Simulation summary

Calculations on Ti₆VC₂N₅ (space group R3m) with PET-OMat-S (machine-learned potential) yield a volume of 9.7 Å³/atom.
With SevenNet-l3i5 (machine-learned potential), we obtain for RuCoNi2 (space group Cc) (+2.4% uniaxial strain along [100]) a volume of 11.6 Å³/atom.
With DFT (LDA), we obtain for cubic Ag₂O (space group Pn3̄m) a volume of 16.9 Å³/atom. Experimentally, Ag2O (Pn-3m) has a volume of 17.50 Å³/atom (diffraction).
Calculations on Ga₂AlSb₃ (space group I4̄m2) (-2% biaxial strain in the (001) plane) with DFT-PBEsol yield a volume of 28.2 Å³/atom.
Calculations on Sr₂N (space group R3̄m) (+1.6% uniaxial strain along [0001]) with PW91 yield a volume of 30.3 Å³/atom.
With DFT-PBEsol, we obtain for CSi₅N₈ (space group I4̄) a volume of 8.9 Å³/atom.
With DFT-PBEsol, we obtain for HfZr₂TiO₈ (space group P2/m) (+1% biaxial strain in the (001) plane) a volume of 12.1 Å³/atom.
Calculations on B1 AlP with DFT-PBE yield a volume of 16.3 Å³/atom.